With r2SCAN, we obtain for alpha-MoB₂ [P6/mmm] (-1.5% biaxial strain parallel to (11-20)) a density of states within about 0.2 eV of the Fermi level of 0.460 states/eV per atom, a mean Fermi velocity of 6.878 10⁵ m/s, an energy relative to the unstrained cell of 8.026 meV/atom and a mean in-plane stress, positive in tension of -10.12 GPa. With HSE06, we obtain for CrGeO3 [Pmma] (no spin) a density of states within about 0.2 eV of the Fermi level of 0.284 states/eV per atom. Calculations on Cu₆Ni [C2/m] (+0.75% strain applied along the [010] axis) with HSE06 yield a density of states within about 0.2 eV of the Fermi level of 0.270 states/eV per atom, an energy relative to the unstrained cell of 0.135 meV/atom and a uniaxial stress, positive in tension of 0.655 GPa. With PBEsol, we obtain for rock-salt ZnS [Fm-3m] a density of states within about 0.2 eV of the Fermi level of 0.249 states/eV per atom, a mean Fermi velocity of 3.600 10⁵ m/s and an energy relative to the P63mc structure of 270.5 meV/atom. With PBEsol, we obtain for Sn₄ZnCu₃La₂ [P-4m2] a density of states within about 0.2 eV of the Fermi level of 0.291 states/eV per atom. Calculations on CoRuMo [P2₁/m] with r2SCAN yield a density of states within about 0.2 eV of the Fermi level of 1.030 states/eV per atom. Calculations on Mn₃Ge [P6₃/mmc] (at p = 4 GPa) with PBEsol yield a density of states within about 0.2 eV of the Fermi level of 1.286 states/eV per atom, a spin polarisation near the Fermi level of 54.51 % and a largest spin moment on one atom of 1.416 μB. In experiments on Mn3Ge (P63/mmc), the ordered moment is 2.5 μB (for Mn, roughly, at 100 K, by neutron diffraction, on a powder). With revTPSS, we obtain for GaIn₂P₂As [I4mm] a density of states within about 0.2 eV of the Fermi level of 0.514 states/eV per atom. With rev-vdW-DF2, we obtain for Ba4Se3 [C2/m] (on the lattice of Sr4Se3) a density of states within about 0.2 eV of the Fermi level of 0.542 states/eV per atom. Calculations on Mo₂Re₂TaTi [Imm2] (at p = 10 GPa) with LAK yield a density of states within about 0.2 eV of the Fermi level of 0.951 states/eV per atom. With r2SCAN, we obtain for AgTiHf [I4mm] a density of states within about 0.2 eV of the Fermi level of 0.424 states/eV per atom, a mean Fermi velocity of 4.368 10⁵ m/s, a shear modulus (Hill average) of 54.71 GPa, a Young's modulus (Hill average) of 142.8 GPa, an elastic constant C11 of 199.6 GPa and an elastic constant C12 of 63.27 GPa. With PBEsol, we obtain for RuNb₇ [Im-3m] (ε = +4.5% along [001], all other strain components zero) a density of states within about 0.2 eV of the Fermi level of 1.080 states/eV per atom, an energy relative to the unstrained cell of 30.71 meV/atom and a uniaxial stress, positive in tension of 12.39 GPa. Calculations on GaNi₂Co [P4/mmm] with MS-B86bl yield a density of states within about 0.2 eV of the Fermi level of 0.559 states/eV per atom, a mean Fermi velocity of 2.774 10⁵ m/s, a spin polarisation near the Fermi level of -62.93 % and a largest spin moment on one atom of 1.700 μB. With PBEsol, we obtain for La2AgAuSn4 [Amm2] (on the lattice of La2AgAuGa4) a density of states within about 0.2 eV of the Fermi level of 0.456 states/eV per atom. With LDA, we obtain for Ti₃S₄Te₂ [P-3m1] a density of states within about 0.2 eV of the Fermi level of 0.401 states/eV per atom. With WC, we obtain for PbGa₄Zn₃Sr₂ [P-4m2] (ε = +1.6% along [110], all other strain components zero) a density of states within about 0.2 eV of the Fermi level of 0.339 states/eV per atom. With LDA, we obtain for MoTi₃N₄ [R-3m] a density of states within about 0.2 eV of the Fermi level of 0.483 states/eV per atom. With r2SCAN, we obtain for NbTiO₄ [I-4m2] (+4.5% shear, axes [100] and [001]) a density of states within about 0.2 eV of the Fermi level of 0.362 states/eV per atom, a spin polarisation near the Fermi level of 77.44 %, a largest spin moment on one atom of 0.523 μB, an energy relative to the unstrained cell of 0.439 meV/atom and a shear stress of 0.835 GPa. With r2SCAN, we obtain for Ni₃MnTe₂Se₂ [Cmm2] a density of states within about 0.2 eV of the Fermi level of 0.538 states/eV per atom, a shear modulus (Hill average) of 25.44 GPa, a Young's modulus (Hill average) of 66.39 GPa, a Poisson's ratio (Hill average) of 0.304, a longitudinal speed of sound in a polycrystal of 3.739 km/s and a transverse speed of sound in a polycrystal of 1.982 km/s. With WC, we obtain for Ni₂Ru₂Ge₃Si [Pm] a density of states within about 0.2 eV of the Fermi level of 0.352 states/eV per atom. Calculations on Pd₃HfSi₄ [Pm] with LDA yield a density of states within about 0.2 eV of the Fermi level of 0.337 states/eV per atom. Calculations on PdCoGeSi₃ [R3m] with LDA yield a density of states within about 0.2 eV of the Fermi level of 0.263 states/eV per atom. Calculations on Nb2Mo3 [C2/m] with LDA yield a density of states within about 0.2 eV of the Fermi level of 0.584 states/eV per atom. With r2SCAN, we obtain for Ga₃HgIr₄ [P4/mmm] a density of states within about 0.2 eV of the Fermi level of 0.376 states/eV per atom.